First-principles data

At the HSE06@PBE level, WSSe [P3m1] (+0.8% biaxial strain in the (0001) plane) shows a calculated minimum direct energy gap of 1.650 eV. In experiments on WSSe (alloy, P63/mmc), the optical gap is 1.77 eV (1 layer, micro-photoluminescence peak).